Computed values

crystal & symmetry & system & expt. & method & volume [A^3/atom] \\
\hline
tetragonal CePt$_8$ & #139 & - & - & r²SCAN & 16 \\
PbVO3(OH) & Pc & - & - & r²SCAN+rVV10 & 14 \\
ZnCd$_{3}$Ti$_{11}$Mg$_{6}$CsB$_{30}$ & P31m, no. 157 & - & - & r²SCAN & 12 \\
orthorhombic Ti$_3$MoC$_4$ & #65 & - & - & r²SCAN & 10 \\
monoclinic CsK(SH)(SeH) & #11 & - & - & r²SCAN+rVV10 & 28 \\
monoclinic RbW$_2$O$_4$F$_5$ & #12 & - & - & HSE06+D3 & 15 \\
NaCuHgHfO4 & P-1 & - & - & HSE & 15 \\
monoclinic Zr$_{12}$Au$_4$C$_9$Bi$_6$ & #12 & - & - & r²SCAN & 19 \\
CuSc27N26 & Fm-3m & no spin & - & r²SCAN & 12 \\
hexagonal La$_3$Mg$_2$Si$_3$ & #193 & - & - & r²SCAN+rVV10 & 26 \\
cubic K$_4$SiSeS$_3$ & #218 & - & - & r²SCAN+rVV10 & 29 \\
orthorhombic bismuth telluride & #62 & - & Bi2Te3 (R-3m): volume 33.87 Å³/atom (diffraction) & optB86b-vdW & 34 \\
tetragonal C12A7 & #82 & - & - & r²SCAN & 15 \\
hexagonal LuZr$_2$TaPbC$_3$ & #186 & - & - & r²SCAN & 16 \\
rhombohedral AuCrO$_2$ & #166 & - & - & r²SCAN & 12 \\
tetragonal Sc$_2$Ru$_3$RhAl$_4$ & #99 & - & - & r²SCAN & 15 \\
KAuF6 & R-3 & - & KAuF6 (R-3m): volume 14.83 Å³/atom (diffraction) & r²SCAN+rVV10 & 14 \\
orthorhombic LaRu$_2$C$_2$ & #70 & - & - & r²SCAN & 14 \\
tetragonal pentatungsten trisilicide & #129 & - & - & r²SCAN & 15 \\
tetragonal KLiSn$_2$ & #142 & - & - & DFT-LDA & 33 \\
triclinic Hf$_2$Sn$_4$Ta$_2$O$_{13}$ & #1 & - & - & r²SCAN & 15 \\
orthorhombic Ni$_2$VPb & #63 & - & - & r²SCAN & 17 \\
orthorhombic HfTe$_4$ & #66 & - & - & r²SCAN+rVV10 & 34 \\
monoclinic PdAg$_2$ & #12 & - & - & r²SCAN & 16 \\